Task: estimate the r2SCAN+rVV10 result for barium hafnium sulfide (BaHfS3) [P63/mmc, hexagonal].
Answer: volume 25.0 Å³/atom

Q: What does r2SCAN, quasi-harmonic to first order give for Hf3LaN4 [R-3m, rhombohedral]?
A: The mean linear thermal expansion at 300 K by r2SCAN is 6.8 10⁻⁶/K, the mean linear thermal expansion from 300 to 1000 K by r2SCAN is 7.83 10⁻⁶/K, the mean Grüneisen parameter at 300 K by r2SCAN is 1.70 and the thermal pressure coefficient at 300 K by r2SCAN is 4.44 MPa/K.

Task: estimate the the bands' velocities (r2SCAN, with PBEsol's spin-orbit correction) result for Ca2NTl2 [P-3m1, trigonal] (spin-orbit: if heavy).
Answer: plasma energy in r2SCAN, with any correction for spin-orbit coupling 2.34 eV

Experimentally, LuMnSi (Pnma) has a volume of 17.65 Å³/atom (diffraction).
Q: What does r2SCAN+rVV10 give for LuMnSi [Pnma, orthorhombic]?
A: The volume is 17.8 Å³/atom.

Q: What does DFT (r2SCAN) give for the (100) surface of SZO (SrZrO3) [Pnma, orthorhombic]?
A: The surface energy is 1.33 J/m2.

Task: estimate the DFT (r2SCAN) result for Ag2BGaO4 [I-4, tetragonal].
Answer: energy of formation -1.48 eV/atom

Q: What does a model fitted to full electron-phonon transport (PBEsol, on bands fitted to HSE06's, with spin-orbit coupling) give for AlCuTe4Zn2 [I-4, tetragonal] (carriers: electrons) (remark: not converged)?
A: The best power factor with electrons, as a mean over directions, by a model fitted to full matrix elements is 10 μW/(cm K²).

Task: estimate the DFT (r2SCAN) result for YRh3B2 [P6/mmm].
Answer: volume 13.1 Å³/atom